First-principles data

When BeCdSi2As4 in I-4 (uniaxially strained by -2.25% along [001]) is calculated with PBEsol, the V/N is 21.0 Å³ per atom.
We ran PET-OMAD-S (machine-learned potential) on Ca2PdSi in Amm2 and found that its V/N is 23.9 Å³ per atom.
We ran HISS on Sr2AuAg in P4/mmm and found that its DOS near EF (about ±0.2 eV) is 0.696 states/eV per atom, its Fermi-surface average of vF is 5.754 10⁵ m/s, its modulus of rigidity (Hill average) is 15.44 GPa, its Young's modulus (Voigt–Reuss–Hill average) is 39.55 GPa, its elastic constant C11 is 55.96 GPa and its elastic constant C12 is 17.38 GPa.
When Cu2As in Fm-3m (lattice fixed to that of Rh2As) is calculated with MACE-MPA-0 (machine-learned potential), the lowest zone-centre optic mode frequency (negative when imaginary) is 114.2 cm⁻¹.
Measurements on GaN (β, F-43m) at ambient pressure find a band gap of 3.23 eV (300 K, direct). We ran WC on zinc-blende GaN in F-43m (at 4 GPa) and found that its theoretical band gap is 1.71 eV.
In experiments on DyVO4 (I41/amd), the ordered moment is 9 μB (for Dy, 1.85 K). When DyVO4 in I41/amd is calculated with HSE06, the maximum spin magnetic moment on a single atom is 4.940 μB.
We ran HSEsol on FePt2Ni in P4/mmm (-2.25% uniaxial strain along [001]) (remark: without LO-TO splitting) and found that its maximum zone-center phonon frequency (no LO-TO splitting) is 251 cm⁻¹.
We ran r2SCAN on Mg3Be2CdTe6 in Cm and found that its average electronic part of the relative permittivity is 5.970 and its orientationally averaged refractive index in the long-wavelength limit is 2.443.
When Sb3AlSe2S2Te2 in Cm is calculated with rVV10 (remark: doubtful), the hole effective mass mh* harmonically averaged over directions is 0.438 m_e.
When In3AlAs2P2 in Cmm2 is calculated with HSE06, the formation enthalpy is -0.42 eV/atom.
We ran mBEEF on Rb2RuClBr5 in I4mm (remark: doubtful: the cell isn't fully relaxed) and found that its maximum spin magnetic moment on a single atom is 1.592 μB.
When MgTaPt6 in Cmmm is calculated with HSE06, the formation enthalpy is -0.72 eV/atom.
When HfNbCN in P4/mmm is calculated with LDA, the DOS near EF (about ±0.2 eV) is 0.342 states/eV per atom and the Fermi-surface average of vF is 8.146 10⁵ m/s.
We ran LDA on MgZnO2 in R3m ((0001) in-plane biaxial strain of +1%) and found that its electron effective mass is 0.25 m_e.
When Sr2CaAl3 in P4/mmm is calculated with SevenNet-0 (machine-learned potential), the elastic constant C44 is 18.14 GPa and the Voigt-Reuss-Hill Poisson ratio ν_VRH is 0.362.
As measured, GaS (3-layer polytype, R-3m) has a band gap of 2.55 eV (film, room-temperature photoluminescence). We ran r2SCAN+D3(BJ) on GaS in R-3m (+3.38% shear strain between [1-100] and [0001]) and found that its theoretical lowest direct bandgap is 2.082 eV.
When LaNiAl3 in I4mm is calculated with PBEsol, the lowest zone-centre optic mode frequency (negative when imaginary) is 101.6 cm⁻¹, the e-ph resistivity at 300 K (I ∥ ab) is 22.90 micro-ohm cm, the phonon-limited electrical resistivity ρc at 300 K is 30.06 micro-ohm cm, the total EPC strength λ is 0.412 and the mean free path of electrons at 300 K is 6.160 nm.
When ZrTaSi2 in P2_1/m is calculated with r2SCAN, the DOS near EF (about ±0.2 eV) is 0.413 states/eV per atom.
When PdP2 in C2/c (lattice fixed to that of PdAs2) is calculated with r2SCAN, the theoretical lowest direct bandgap is 0.824 eV.
We ran PBEsol on TaNi6Sn in P4/mmm ((110) in-plane biaxial strain of +1%) and found that its lowest zone-centre optic mode frequency (negative when imaginary) is 111.5 cm⁻¹.
When K2Na2HgAs2 in R-3m is calculated with PET-MAD-S 1.6 (machine-learned potential), the V/N is 33.5 Å³ per atom.
We ran r2SCAN on Cd4TaNbN6 in C2 and found that its electron effective mass is 0.47 m_e.
We ran PBEsol on Cs2HgBr3Cl in Cm (remark: doubtful: it relaxed to a cell whose proportions differ from the given one's by over 8%) and found that its formation enthalpy is -1.39 eV/atom.
We ran PBEsol on TlHPbF6 in P1 (remark: doubtful) and found that its hole effective mass mh* harmonically averaged over directions is 2.893 m_e.